Experimentally, SbBiTeSe2 (alloy, R-3m) has a highest zone-centre phonon of 186.6 cm⁻¹ (5 K, Raman).
Q: What does rVV10 give for SbBiTeSe2 [Cm] (remark: without LO-TO splitting)?
A: The highest zone-center phonon is 168 cm-1.

Q: What does PET-OMat-S (machine-learned potential) give for Sc7InN8 [Cmmm] (remark: without LO-TO splitting)?
A: The highest zone-center phonon is 616 cm-1.

Task: estimate the PET-OMAD-S (machine-learned potential) result for Cd₆S₅Se [No. 160] (remark: without LO-TO splitting).
Answer: highest zone-center phonon 291 cm-1

Task: estimate the PBEsol result for L10 NiPt [P4/mmm] (remark: without LO-TO splitting).
Answer: highest zone-center phonon 248 cm-1

Task: estimate the HSE06 result for delta-AuSn [P63/mmc] (+2.4% biaxial strain in the (0001) plane) (remark: without LO-TO splitting).
Answer: highest zone-center phonon 164 cm-1

Q: What does PBEsol give for MgAg₂SnSSe₃ [No. 8] (remark: without LO-TO splitting)?
A: The highest zone-center phonon is 315 cm-1.

Task: estimate the Stillinger-Weber (force field) result for Cd₂HgZn₃Se₆ [No. 156] (remark: without LO-TO splitting).
Answer: highest zone-center phonon 321 cm-1

Task: estimate the MACE-MPA-0 (machine-learned potential) result for Mo2CrMn3 [R-3m] (+1% biaxial strain in the (0001) plane, other dimensions held) (remark: without LO-TO splitting).
Answer: highest zone-center phonon 246 cm-1

Q: What does Stillinger-Weber (force field) give for Hg₅S₂Se₂Te [No. 160] (remark: without LO-TO splitting)?
A: The highest zone-center phonon is 334 cm-1.

Q: What does HSE06 give for Sn7Ge9 [P3m1] (remark: without LO-TO splitting)?
A: The highest zone-center phonon is 267 cm-1.

Q: What does rVV10 give for TiPt₂S₃Se₃ [No. 8] (-1.5% biaxial strain parallel to (001)) (remark: without LO-TO splitting)?
A: The highest zone-center phonon is 385 cm-1.

Task: estimate the MACE-MPA-0 (machine-learned potential) result for Ti₂Ge₂O₇ [No. 12] (remark: doubtful: it relaxed to a cell whose proportions differ from the given one's by over 8%; without LO-TO splitting).
Answer: highest zone-center phonon 880 cm-1

Q: What does r2SCAN give for Sr₂InO₃F [No. 129] (in the unit cell of Ba₂InO₃F) (remark: without LO-TO splitting)?
A: The highest zone-center phonon is 573 cm-1.

Q: What does SevenNet-l3i5 (machine-learned potential) give for Ti₂CrH₂ [No. 139] (remark: without LO-TO splitting)?
A: The highest zone-center phonon is 1648 cm-1.

Q: What does PBEsol give for VMnGa [No. 107] (+1.5% strain along [001], no Poisson relaxation) (remark: without LO-TO splitting)?
A: The highest zone-center phonon is 343 cm-1.

Task: estimate the HSE06 result for TiAlC₂ [No. 123] (remark: without LO-TO splitting).
Answer: highest zone-center phonon 611 cm-1